Simulation summary

LDA predicts that GeSi5 (P3m1, No. 156) has an average volume per atom of 19.9 Å3/atom.

GW (G0W0 from LDA) predicts that HfTiO4 (P-4m2, No. 115) has a computed smallest valence-to-conduction band gap at the same k-point of 4.032 eV.

PBEsol predicts that SnGe (R-3m, No. 166) has an electronic density of states near the Fermi level (within about 0.2 eV) of 0.185 states/eV per atom and an average electron speed at the Fermi level of 5.487 10⁵ m/s.

GFN1-xTB (tight binding) predicts that GeSi4C5 (I-4, No. 82) has a hole effective mass (harmonic mean over directions) of 0.702 m0, an isotropic shear modulus μ (Hill approximation) of 132.0 GPa, an aggregate Young's modulus Y (VRH) of 323.5 GPa, a stiffness matrix element C11 of 346.6 GPa and a stiffness matrix element C12 of 107.0 GPa.

PET-OMAD-S (machine-learned potential) predicts that perovskite BaZrS3 (Pnma, No. 62) (+1% isotropic strain within the (100) plane) has an E_strain of 1.223 meV/atom and an average of the two in-plane principal stresses (tension taken as positive) of 0.807 GPa.

r2SCAN gives InGa2AlAs4 (Cm, No. 8) (at the lattice parameters of InGa2AlP4) an average nearest-neighbour interatomic distance of 2.387 Å and an average As-site bond length (4 nearest neighbors) of 2.415 Å.

SevenNet-l3i5 (machine-learned potential) predicts that FeCoPtNi (Pmmm, No. 47) has an average volume per atom of 12.3 Å3/atom.

SevenNet-0 (machine-learned potential) predicts that Na4AuCuP2 (C2/m) (+3% biaxial strain in the (100) plane) has an E_strain of 5.786 meV/atom and an average of the two in-plane principal stresses (tension taken as positive) of 1.381 GPa.

PBE+D3(BJ) gives Sb2SiO5 (Imm2, No. 44) (at the lattice parameters of Sb2CO5) a computed electronic band gap of 0.00 eV.

PET-MAD-S 1.6 (machine-learned potential) predicts that WO3 (P4/nmm, No. 129) has a wavenumber of the lowest-lying optical phonon at the Brillouin zone centre (negative if imaginary) of -117.8 cm^-1.

PET-OMat-S (machine-learned potential) predicts that Fe2NiCu (Cm) has a wavenumber of the lowest-lying optical phonon at the Brillouin zone centre (negative if imaginary) of 76.85 cm^-1.

HSE06@PBE gives PbSnO2 (R3m, No. 160) (+3% isotropic strain within the (0001) plane) a computed electronic band gap of 1.66 eV.

HSE06 predicts that TiSnO4 (C2, No. 5) has a computed electronic band gap of 3.91 eV.

PBE gives B2 TiCu (Pm-3m, No. 221) (P4/mmm symmetry prior to optimization) an average volume per atom of 14.5 Å3/atom. Experiment gives TiCu (P4/mmm) a volume of 14.08 Å³/atom (diffraction).

PBE gives CaIn2 (P6_3/mmc, No. 194) a formation energy of -0.44 eV/atom.

PBE predicts that VAlO3 (R-3, No. 148) has a net magnetization of 0.40 μB per atom.

LDA predicts that Na2NiO2 (Immm, No. 71) (+3% strain along the [100] axis, no transverse cell relaxation) (remark: without LO-TO splitting) has a maximum zone-center phonon frequency (no LO-TO splitting) of 600 cm^-1.

PBE predicts that In2Cu (Fm-3m, No. 225) has a stiffness matrix element C44 of 27.75 GPa, a polycrystalline Poisson's ratio ν (Hill average) of 0.300, a longitudinal sound speed in the polycrystalline material of 3.629 km s⁻¹, a polycrystalline transverse sound velocity of 1.939 km s⁻¹ and a Debye temperature from elastic constants of 230.4 K.

HSE06 gives InSbSe3 (R3m) (on the lattice of BiSbSe3) a computed electronic band gap of 0.68 eV. In the lab, unstrained InSbSe3 (Pnma) shows a band gap of 0.92 eV (optical measurement).

PBEsol predicts that CaCdF4 (Cmmm) (on the lattice of CaZnF4) has an average nearest-neighbour interatomic distance of 2.121 Å and an average Cd-site bond length (6 nearest neighbors) of 2.149 Å.

PBEsol predicts that HfZrN2 (P4/mmm) has a wavenumber of the lowest-lying optical phonon at the Brillouin zone centre (negative if imaginary) of 176.4 cm^-1.

LDA gives Ba2YNbO6 (Fm-3m) (+2% biaxial strain in the (111) plane) a computed smallest valence-to-conduction band gap at the same k-point of 2.810 eV. In the lab, unstrained Ba2YNbO6 (Fm-3m) shows a band gap of 3.8 eV (powder, diffuse reflectance).

AM05 gives cinnabar-type HgSe (P3_121, No. 152) a computed smallest valence-to-conduction band gap at the same k-point of 0.641 eV. In the lab, HgSe (F-43m) shows a band gap of 0.0 eV (zero-gap material).

revTPSS predicts that Zr2Ti3 (R-3m, No. 166) has an electronic density of states near the Fermi level (within about 0.2 eV) of 1.852 states/eV per atom.